Simulation summary

## RbEuI3 in Cmcm
r²SCAN+rVV10 shifted to the HSE06 gap results
static refractive index n(0): 1.81
optical dielectric constant: 3.28
refractive index at 589 nm: 1.85
static electronic birefringence: 0.026
Δn(589 nm): 0.038
Vd: 24

## C6I4S4 in P-1
r²SCAN+rVV10 shifted to the HSE06 gap results
static refractive index n(0): 2.18
optical dielectric constant: 4.75
refractive index at 589 nm: 2.36
static electronic birefringence: 0.408
Δn(589 nm): 0.603
direct optical absorption onset E_onset at 1 μm⁻¹: 2.04 eV

## BCaH3NiO10P2 in C2/c
r²SCAN+U shifted to the HSE06 gap results
static refractive index n(0): 1.64
optical dielectric constant: 2.69
refractive index at 589 nm: 1.65
static electronic birefringence: 0.043
Δn(589 nm): 0.044
Vd: 77

## Rb3TlI4 in I4/mmm
r²SCAN shifted to the HSE06 gap + spin-orbit coupling results
static refractive index n(0): 1.88
optical dielectric constant: 3.52
refractive index at 589 nm: 1.96
static electronic birefringence: 0.015
Δn(589 nm): 0.035
Vd: 12

## BaO6PbSi2 in Cmcm
r²SCAN shifted to the HSE06 gap + spin-orbit coupling results
static refractive index n(0): 1.78
optical dielectric constant: 3.16
refractive index at 589 nm: 1.81
static electronic birefringence: 0.039
Δn(589 nm): 0.042
Vd: 38

## AlLiP2Se6 in C2
r²SCAN+rVV10 shifted to the HSE06 gap results
static refractive index n(0): 2.64
optical dielectric constant: 6.96
refractive index at 589 nm: 2.84
static electronic birefringence: 0.463
Δn(589 nm): 0.590
Vd: 10

## CaNaPS4 in P2_1/m
r²SCAN shifted to the HSE06 gap results
static refractive index n(0): 2.09
optical dielectric constant: 4.38
refractive index at 589 nm: 2.16
static electronic birefringence: 0.046
Δn(589 nm): 0.055
Vd: 22

## BaCo2(PO4)2·H2O in C2
r²SCAN+U shifted to the HSE06 gap results
static refractive index n(0): 1.69
optical dielectric constant: 2.85
refractive index at 589 nm: 1.70
static electronic birefringence: 0.019
Δn(589 nm): 0.020
Vd: 58

## As2Ba2Zn in Ibam
r²SCAN+rVV10 shifted to the HSE06 gap results
static refractive index n(0): 3.03
optical dielectric constant: 9.16
refractive index at 589 nm: 3.72
static electronic birefringence: 0.215
Δn(589 nm): 0.323
direct optical absorption onset E_onset at 1 μm⁻¹: 1.40 eV

## Na2O3Ti in C2/c
r²SCAN shifted to the HSE06 gap results
static refractive index n(0): 1.77
optical dielectric constant: 3.12
refractive index at 589 nm: 1.80
static electronic birefringence: 0.124
Δn(589 nm): 0.132
Vd: 33

## C2I9La5 in P-1
r²SCAN+rVV10 shifted to the HSE06 gap results
static refractive index n(0): 2.40
optical dielectric constant: 5.75
refractive index at 589 nm: 2.80
static electronic birefringence: 0.192
Δn(589 nm): 0.553
direct optical absorption onset E_onset at 1 μm⁻¹: 2.09 eV

## CuLi5S3 in C2/c
r²SCAN shifted to the HSE06 gap results
static refractive index n(0): 2.09
optical dielectric constant: 4.37
refractive index at 589 nm: 2.17
static electronic birefringence: 0.039
Δn(589 nm): 0.061
Vd: 19

## AtBr2Li3 in Cc
r²SCAN+rVV10 shifted to the HSE06 gap results
static refractive index n(0): 1.78
optical dielectric constant: 3.18
refractive index at 589 nm: 1.82
static electronic birefringence: 0.004
Δn(589 nm): 0.005
Vd: 29

## C10H9N3O4 in P-1
r²SCAN+rVV10 shifted to the HSE06 gap results
static refractive index n(0): 1.90
optical dielectric constant: 3.63
refractive index at 589 nm: 2.02
static electronic birefringence: 0.605
Δn(589 nm): 0.779
Vd: 8.0

## calcium metaborate tetrahydrate in P-1
r²SCAN+rVV10 shifted to the HSE06 gap results
static refractive index n(0): 1.57
optical dielectric constant: 2.48
refractive index at 589 nm: 1.58
static electronic birefringence: 0.030
Δn(589 nm): 0.031
Vd: 93
measured: refractive index 1.572 (frolovite, at 589 nm)

## PrNdO2S in P3m1
r²SCAN shifted to the HSE06 gap results
static refractive index n(0): 2.18
optical dielectric constant: 4.76
refractive index at 589 nm: 2.24
static electronic birefringence: 0.002
Δn(589 nm): 0.001
Vd: 27

## CdSe3Zn2 in Cc
r²SCAN+rVV10 shifted to the HSE06 gap results
static refractive index n(0): 2.48
optical dielectric constant: 6.15
refractive index at 589 nm: 2.78
static electronic birefringence: 0.012
Δn(589 nm): 0.017
direct optical absorption onset E_onset at 1 μm⁻¹: 2.11 eV

## tin selenide in P2_1/m
r²SCAN+rVV10 shifted to the HSE06 gap results
static refractive index n(0): 4.09
optical dielectric constant: 16.7
refractive index at 589 nm: 5.31
static electronic birefringence: 0.477
Δn(589 nm): 0.873
direct optical absorption onset E_onset at 1 μm⁻¹: 1.18 eV
measured: SnSe (Pnma): refractive index 3.8 (at 589 nm), electronic permittivity 18 (single crystal, along b, 295 K, far-infrared reflectance)

## C11H14BrNO3S in P-1
r²SCAN+rVV10 shifted to the HSE06 gap results
static refractive index n(0): 1.71
optical dielectric constant: 2.92
refractive index at 589 nm: 1.74
static electronic birefringence: 0.208
Δn(589 nm): 0.238
Vd: 31

## C10H10Br6N2O2U in P-1
r²SCAN shifted to the HSE06 gap + spin-orbit coupling results
static refractive index n(0): 1.80
optical dielectric constant: 3.24
refractive index at 589 nm: 1.85
static electronic birefringence: 0.281
Δn(589 nm): 0.312
Vd: 21

## BrGaS in Pmn2_1
r²SCAN+rVV10 shifted to the HSE06 gap results
static refractive index n(0): 2.14
optical dielectric constant: 4.58
refractive index at 589 nm: 2.22
static electronic birefringence: 0.025
Δn(589 nm): 0.027
Vd: 20

## MnO8Se2Tl in C2/m
r²SCAN shifted to the HSE06 gap results
static refractive index n(0): 1.83
optical dielectric constant: 3.34
refractive index at 589 nm: 1.87
static electronic birefringence: 0.080
Δn(589 nm): 0.092
direct optical absorption onset E_onset at 1 μm⁻¹: 3.83 eV

## Na2Ir(OH)6 in P-1
r²SCAN+rVV10 shifted to the HSE06 gap results
static refractive index n(0): 1.77
optical dielectric constant: 3.15
refractive index at 589 nm: 1.86
static electronic birefringence: 0.093
Δn(589 nm): 0.135
direct optical absorption onset E_onset at 1 μm⁻¹: 2.10 eV

## I6Li2Sn in P-31m
r²SCAN+rVV10 shifted to the HSE06 gap results
static refractive index n(0): 2.30
optical dielectric constant: 5.28
refractive index at 589 nm: 2.56
static electronic birefringence: 0.092
Δn(589 nm): 0.344
direct optical absorption onset E_onset at 1 μm⁻¹: 1.57 eV

## La2Mn2O7 in Fd-3m
r²SCAN+U shifted to the HSE06 gap results
static refractive index n(0): 2.51
optical dielectric constant: 6.32
refractive index at 589 nm: 2.88
direct optical absorption onset E_onset at 1 μm⁻¹: 2.14 eV
computed blueshift of the absorption onset from the bandgap: 0.09 eV
direct optical absorption onset E_onset at 10 μm⁻¹: 2.59 eV

## triclinic dicalcium phosphate in P1
r²SCAN shifted to the HSE06 gap results
static refractive index n(0): 1.62
optical dielectric constant: 2.63
refractive index at 589 nm: 1.63
static electronic birefringence: 0.027
Δn(589 nm): 0.027
Vd: 80
measured: CaHPO4 (monetite, P-1): refractive index 1.614 (at 589 nm, single listed index)

## AsCsF6Rb2 in P2_1/c
r²SCAN shifted to the HSE06 gap results
static refractive index n(0): 1.55
optical dielectric constant: 2.41
refractive index at 589 nm: 1.57
static electronic birefringence: 0.006
Δn(589 nm): 0.007
Vd: 41

## ClLaTe in P4/nmm
r²SCAN+rVV10 shifted to the HSE06 gap results
static refractive index n(0): 2.73
optical dielectric constant: 7.44
refractive index at 589 nm: 3.05
static electronic birefringence: 0.167
Δn(589 nm): 0.283
direct optical absorption onset E_onset at 1 μm⁻¹: 1.78 eV

## CaCl6KRh in P-31c
r²SCAN+rVV10 shifted to the HSE06 gap results
static refractive index n(0): 1.78
optical dielectric constant: 3.17
refractive index at 589 nm: 1.82
static electronic birefringence: 0.015
Δn(589 nm): 0.017
Vd: 24

## Ba4Bi3F17 in P1
r²SCAN shifted to the HSE06 gap + spin-orbit coupling results
static refractive index n(0): 1.71
optical dielectric constant: 2.92
refractive index at 589 nm: 1.73
static electronic birefringence: 0.006
Δn(589 nm): 0.006
Vd: 41

## Cu2MgSe3SiTe in Cm
r²SCAN shifted to the HSE06 gap results
static refractive index n(0): 2.68
optical dielectric constant: 7.17
refractive index at 589 nm: 3.02
static electronic birefringence: 0.123
Δn(589 nm): 0.283
direct optical absorption onset E_onset at 1 μm⁻¹: 1.93 eV

## F11OV4 in P1
r²SCAN+U shifted to the HSE06 gap results
static refractive index n(0): 1.75
optical dielectric constant: 3.05
refractive index at 589 nm: 1.84
static electronic birefringence: 0.269
Δn(589 nm): 0.358
Vd: 7.0